| Crystal | Symmetry | Case | measured | Method | Result |
|---|---|---|---|---|---|
| PdO | Fm-3m | - | - | r2SCAN | magnetic moment 0.00 μ_B/atom |
| La2CuSnO6 (lanthanum copper tin oxide) | P2_1/c | - | - | r²SCAN+rVV10 | cell volume per atom 13.0 A^3/atom |
| ramsdellite MnO2 | - | double counting: following, kelvin: 600 | MnO2 (P42/mnm): band gap 0.26 eV (powder) | PBEsol+DMFT at 600 K, paramagnetic | charge gap of the paramagnetic DMFT solution 1.7 eV; DMFT long-time local moment along one axis in the paramagnetic state, maximum over sites 2.9 Bohr magnetons; largest equal-time local moment along one axis in DMFT 3.13 Bohr magnetons |
| EuMn4Al8 | I4/mmm | - | - | r2SCAN | cell volume per atom 16.0 A^3/atom |